- SrLuCuS3 in Cmcm: DFT-PBE cell volume per atom 21.3 A^3/atom [observed: volume = 21.15 Å³/atom (298 K, diffraction)]